{"formula": "YMoB4", "sg": "P6/mmm", "xc": "DFT (r2SCAN)", "atomic volume [A^3/atom]": 10.1, "measured": "YMoB4 (Pbam): volume = 10.51 Å³/atom (diffraction)"}
{"formula": "rhombohedral InB4NP4", "sg": "R3m, rhombohedral", "xc": "r2SCAN+SOC", "atomic volume [A^3/atom]": 12.5}
{"formula": "monoclinic IrNi3La4", "sg": "Pm, monoclinic", "xc": "PET-OMat-S (machine-learned potential)", "atomic volume [A^3/atom]": 27.5}
{"formula": "Co3CuAl2", "sg": "P4mm", "case": "-3% biaxial strain in the (001) plane", "xc": "DFT-PBEsol", "net magnetization [μB per atom]": 0.40}
{"formula": "PtZnAg2", "sg": "P-6m2", "xc": "DFT (r2SCAN)", "density of states N(E) averaged over approximately EF ± 0.2 eV [states/eV per atom]": 0.337, "mean magnitude of the group velocity on the Fermi surface [10⁵ m/s]": 8.948, "intraband plasma frequency ωp (isotropic average) [eV]": 7.165, "unscreened plasma energy in the basal plane [eV]": 7.916, "Drude plasma frequency for light polarized along c [eV]": 5.356, "bulk resistivity × MFP, directional mean [10⁻¹⁶ Ω m²]": 9.442}
{"formula": "monoclinic Bi4SOSe2Cl4", "sg": "Cm, monoclinic", "case": "+4.5% strain along [001], no Poisson relaxation", "xc": "rVV10", "remark": "without LO-TO splitting", "ω_max(Γ) [1/cm]": 418}
{"formula": "ilmenite-type LiAsO3", "sg": "R-3", "xc": "hybrid DFT (HSE06)", "calculated band-gap energy [eV]": 5.92}
{"formula": "tetragonal GaTi3N", "sg": "P4/mbm, tetragonal", "xc": "hybrid DFT (HSE06)", "calculated band-gap energy [eV]": 0.00}
{"formula": "trigonal AlIn2PAs2", "sg": "P3m1, trigonal", "xc": "sX-LDA", "calculated minimum direct band gap [eV]": 0.870}
{"formula": "tetragonal B3N2P", "sg": "I-4m2, tetragonal", "xc": "PET-MAD-S 1.6 (machine-learned potential)", "softest optical mode frequency at q = 0 (negative if unstable) [1/cm]": 376.0}
{"formula": "monoclinic PdSrO3", "sg": "C2/m, monoclinic", "case": "+1% isotropic strain within the (010) plane", "xc": "DFT (LDA)", "atomic volume [A^3/atom]": 13.0}
{"formula": "tetragonal InGa2Rh", "sg": "I-4m2, tetragonal", "xc": "MACE-MPA-0 (machine-learned potential)", "atomic volume [A^3/atom]": 17.0}
{"formula": "monoclinic Ac2Cs2SeS3", "sg": "Pm, monoclinic", "case": "under uniaxial strain of +1.6% in the [100] direction", "xc": "DD-RSH-CAM", "calculated minimum direct band gap [eV]": 4.267}
{"formula": "monoclinic ordered PbSe0.5S1.5", "sg": "Pm, monoclinic", "xc": "SG4", "mh* (harmonic average over directions) [m₀]": 0.345, "highest zone-center phonon frequency of the computed cell [1/cm]": 476.6}
{"formula": "CaMgAg", "sg": "I4mm", "xc": "HSE12s", "calculated band-gap energy [eV]": 0.00}
{"formula": "Sc4RuIr3", "sg": "I4/mmm", "xc": "DFT-PBEsol", "formation energy from the elements [eV/atom]": -0.92}
{"formula": "tetragonal Ga4BP5", "sg": "I-4, tetragonal", "xc": "PET-MAD-S 1.6 (machine-learned potential)", "atomic volume [A^3/atom]": 18.1}
{"formula": "tetragonal Al2Ga4P3As3", "sg": "P-4m2, tetragonal", "case": "+4.5% strain along [100], no Poisson relaxation", "xc": "hybrid DFT (HSE06)", "calculated minimum direct band gap [eV]": 1.752}
{"formula": "Li2GeSe3", "sg": "Imm2", "case": "+2% biaxial strain in the (001) plane", "xc": "DFT (LDA)", "remark": "without LO-TO splitting", "ω_max(Γ) [1/cm]": 384}
{"formula": "CdVAlO4", "sg": "Imma", "xc": "DFT-PBEsol", "formation energy from the elements [eV/atom]": -2.21}
{"formula": "hexagonal RuNbSi", "sg": "P-6m2, hexagonal", "case": "+2% isotropic strain within the (10-10) plane", "xc": "DFT (r2SCAN)", "atomic volume [A^3/atom]": 15.1}
{"formula": "tetragonal Al2AgNaS4", "sg": "I-4, tetragonal", "case": "+2% (001) biaxial strain, out-of-plane dimension fixed", "xc": "DFT (r2SCAN)", "softest optical mode frequency at q = 0 (negative if unstable) [1/cm]": 56.37}
{"formula": "monoclinic Ga2S2Te", "sg": "Cc, monoclinic", "xc": "r2SCAN+SOC", "atomic volume [A^3/atom]": 26.1}
{"formula": "black orthorhombic PbCsI3", "xc": "DFT-PBEsol", "calculated band-gap energy [eV]": 2.38}